2H-vanadium(IV) sulfide [P6₃/mmc, no. 194], orbitals: S V by r2SCAN+rVV10 → calculated offset of the lowest direct gap above the band gap E_g in a free-standing single layer 0.31 eV, monolayer ionization potential 6.30 eV, vacuum potential step across an isolated monolayer 0.00 eV, calculated band gap increase from bulk to freestanding monolayer 0.36 eV, net magnetic moment per unit area of a freestanding monolayer 11.5 μB per nm²
Na₅YO₄ [Immm, no. 71] by HSE06 → calculated E_g (direct) 3.58 eV
Mg3Rh4Al [P4/mmm] by r2SCAN → density 7.42 g/cc, E_hull (compound itself excluded from the hull) 8 meV atom⁻¹, cohesion energy 4.49 eV atom⁻¹, electronic density of states at the Fermi level N(E_F) 0.39 per eV per atom
(211)-oriented Pb₂La₂O₇ surface [Fd3̄m, no. 227] by r2SCAN → surface energy γ 1.26 J m-2
tricalcium tungstate (Ca₃WO₆) [R3̄, no. 148] by HSE06 → calculated energy band gap 4.91 eV [lab value: Ca3WO6 (P21/c): band gap 3.6 eV (powder, diffuse reflectance)]
Mg₇BeAl₁₆Ge₈N₃₂ [I4̄2m, no. 121] by r2SCANh → enthalpy of formation -1.16 eV atom⁻¹
(133)-oriented Ca₂TmCu₆Ge₆ surface [Fmmm, no. 69] by r2SCAN → vacuum work function 4.13 eV
(010)-oriented Pr₂Al₂Ge surface [Immm, no. 71] by the study of adsorption in HSE06+D4 (starting from r2SCAN's structures) → O adsorption energy (HSE06+D4) -2.56 eV